Simulation summary

According to r2SCAN+rVV10, Ag3YSe3 (P1) has a volume of 23 Å³ per atom.

According to DFT (r2SCAN), VCo (Pm-3m) has a bulk modulus of 210 GPa.

At the r2SCAN, from the Fermi surface level, PtCu4 (I4/m) shows a mean plasma frequency of 6.68 eV.

According to r2SCAN+rVV10, Mg3Te2I2 (P-3m1) has a density of 4.67 g/cm³, an energy above competing phases of 15 meV/atom and a cohesive energy of 3.01 eV/atom.

At the hybrid DFT (HSE06) level, AlMg2AgTe4 (I-4) shows a calculated band gap of 2.5 eV.

According to DFT (r2SCAN), Bi2O5Te (Cm) has a volume of 16 Å³ per atom. In experiments on Bi2O5Te (Aem2), the volume is 16.48 Å³/atom (diffraction).

According to linear response in r2SCAN, Be2Cu (I4/mmm) (spin-orbit: if heavy) has an electron-phonon coupling λ of 0.30.

At the r2SCAN, with independent particles level, Re3CO (P-3m1) shows a film's extinction coefficient k at 365 nm of 2.04 and a film's refractive index n at 365 nm of 3.75.

At the r2SCAN, of the electrons alone, at long wavelengths level, NaMg2AlSe4 (Pmn21) shows a birefringence of 0.023 and a refractive index of 2.046.

At the DFT (r2SCAN) level, RbGeF3 (Pna2_1) shows a formation energy of -2.6 eV per atom.

According to r2SCAN+rVV10, Sn2CdO5 (C2/c) has a density of 6.87 g/cm³, an energy above competing phases of 90 meV/atom and a cohesive energy of 4.53 eV/atom.

At the DFT (r2SCAN) level, MgSc2B4N (R-3m) shows a shear modulus of 145 GPa and a Young's modulus of 342 GPa.

At the r2SCAN+U level, Ti3Mn5Ge2O20 (P2/m) shows a shear modulus of 131 GPa and a Young's modulus of 334 GPa.

According to HSE06 with spin-orbit coupling, SiTeSe (P2_1/c) has an excess of the least direct gap over the band gap by HSE06 with spin-orbit coupling of 0.16 eV and a narrowing of HSE06's band gap by spin-orbit coupling of 0.11 eV.

At the DFT (r2SCAN) level, Rb2Si4O9 (P-1) shows a bulk modulus of 16 GPa.

According to r2SCAN+U+rVV10, O1-NiO2 has a hole mass in the lightest direction of 2.66 mₑ, a hole mass in the heaviest direction of 2.72 mₑ, a distance from the holes' edge to the other spin's of 0.00 eV and a holes' distance to the next band at their edge of 0.75 eV.

At the hybrid DFT (HSE06) level, Y3TbO6 (Ia-3) shows a volume of 15 Å³ per atom.

At the DFT (r2SCAN) level, SnZnAg2S4 (I-4) shows a magnetic moment of 0.0 μB per atom.

At the r2SCAN+rVV10 level, Dy5AsSe5 (C2/m) shows a formation energy of -2.1 eV per atom.

According to DFT (r2SCAN), L12 Al3Hf (Pm-3m) has a magnetic moment of 0.0 μB per atom.

At the DFT (r2SCAN) level, InTlF6 (P2_1/m) shows a calculated least direct gap of 2.78 eV.

At the DFT (r2SCAN) level, InYTe2 (R-3m) shows a magnetic moment of 0.0 μB per atom.

At the DFT (r2SCAN) level, SnZnO2 (C2/m) shows a bulk modulus of 48 GPa.

According to r2SCAN+DMFT at 600 K with no U on the anions and a fixed double counting, NiLa2O4 (P4_2/ncm) (double counting: fixed, bands: r2scan, kelvin: 600, wavelength: 633) has a reflectance at 633 nm by DMFT of 14 %, an absorption coefficient at 633 nm by DMFT of 2.0 per μm, a photon energy at which an insulator's absorption reaches 5 per μm by DMFT of 1.4 eV and a solar absorptance of an insulator's 200 nm film by DMFT of 56 %.